{"formula": "tetragonal scheelite BiVO4", "sg": "I41/a", "case": "+2% uniaxial strain along [001]", "xc": "PBEsol", "V/N [A^3/atom]": 13, "experimental value": "unstrained BiVO4 (Pbcn): volume = 13.44 Å³/atom (diffraction)"}
{"formula": "Li₆Cl₂IBr₃", "sg": "#1", "xc": "PET-OMAD-S (machine-learned potential)", "V/N [A^3/atom]": 24}
{"formula": "wurtzite GaN", "case": "ε_[112̄0] = +2.4%, uniaxial", "xc": "SCAN", "V/N [A^3/atom]": 12, "experimental value": "unstrained GaN (P63mc): volume = 11.52 Å³/atom (diffraction)"}
{"formula": "Cd3ZnTe4", "sg": "P3m1", "xc": "LDA", "V/N [A^3/atom]": 32}
{"formula": "Sn₄Ge₇Si", "sg": "#156", "case": "-3% (0001) biaxial strain", "xc": "BLYP", "V/N [A^3/atom]": 28}
{"formula": "K2GaAlO4", "sg": "P2/m", "xc": "r2SCAN+rVV10", "V/N [A^3/atom]": 11}
{"formula": "Zr2RuAl3", "sg": "R-3m", "xc": "HISS", "V/N [A^3/atom]": 17}
{"formula": "TaTiSi", "sg": "#63", "xc": "PBEsol", "V/N [A^3/atom]": 16}
{"formula": "Hf₃S₃SeTe₂", "sg": "#157", "xc": "r2SCAN+D3(BJ)", "V/N [A^3/atom]": 26}
{"formula": "CaPdCuGe₂", "sg": "#119", "xc": "r²SCAN", "V/N [A^3/atom]": 18}
{"formula": "Ti₂CSi", "sg": "#194", "case": "+1.5% (0001) biaxial strain", "xc": "HSE06", "V/N [A^3/atom]": 13}
{"formula": "SrCaPtCu", "sg": "#216", "xc": "SG4", "V/N [A^3/atom]": 23}
{"formula": "In3GaAs3P", "sg": "R3m", "xc": "PET-OMat-S (machine-learned potential)", "V/N [A^3/atom]": 27}
{"formula": "MoNiAl₂", "sg": "#123", "xc": "r²SCAN", "V/N [A^3/atom]": 14}
{"formula": "NbSnSSe₃", "sg": "#156", "xc": "HSE06+D3(BJ)", "V/N [A^3/atom]": 21}
{"formula": "CsY₂TlSe₄", "sg": "#187", "case": "ε_[0001] = -0.5%, uniaxial", "xc": "MS-B86bl", "V/N [A^3/atom]": 32}
{"formula": "MnAgZnIn", "sg": "#99", "xc": "PET-OMat-S (machine-learned potential)", "remark": "doubtful: it relaxed to a cell whose proportions differ from the given one's by over 8%", "V/N [A^3/atom]": 17}
{"formula": "HfScB₄", "sg": "#191", "xc": "PET-OMAD-S (machine-learned potential)", "V/N [A^3/atom]": 10}
{"formula": "PdTe", "sg": "Cmcm", "xc": "PET-MAD-S 1.6 (machine-learned potential)", "V/N [A^3/atom]": 22, "experimental value": "PdTe (P63/mmc): volume = 21.17 Å³/atom (diffraction)"}
{"formula": "NbIrCuAl", "sg": "#216", "xc": "PBEsol", "V/N [A^3/atom]": 14}
{"formula": "KInS", "sg": "P21/m", "case": "+3% biaxial strain in the (001) plane", "xc": "PET-OMat-S (machine-learned potential)", "V/N [A^3/atom]": 34}
{"formula": "ordered ReS₀.₅Se₁.₅", "sg": "#164", "xc": "vdW-DF-cx", "V/N [A^3/atom]": 19}
{"formula": "MoAl₃", "sg": "#69", "xc": "r²SCAN", "V/N [A^3/atom]": 15, "experimental value": "MoAl3 (Cm): volume = 15.11 Å³/atom (diffraction)"}
{"formula": "SrCa₂PbTe₂Se₂", "sg": "#10", "xc": "PBEsol", "V/N [A^3/atom]": 30}